| Compound | Space group | System | Method | Remark | Result | lab value |
|---|---|---|---|---|---|---|
| Nb2Ta2CN3 | I4/mmm, #139 | at 10 GPa | PBEsol | - | N(E) within ~0.2 eV of EF 0.429 states/eV per atom | - |
| delafossite copper aluminum oxide | R-3m, #166 | - | WC | - | cell volume per atom 10.0 Å3/atom | volume 10.04 Å³/atom (diffraction) |
| MnPd2 | Pnma | +1.5% uniaxial strain along [001] | PBEsol | - | distance from Pd to its farthest first-shell neighbor 2.775 Å; average strain perpendicular to the loading direction -0.469 % | - |
| indium gallium arsenide (InGa5As6) | P3m1, #156 | - | SCAN | doubtful: it includes the strain energy of another functional's geometry | enthalpy of formation -0.34 eV/atom | - |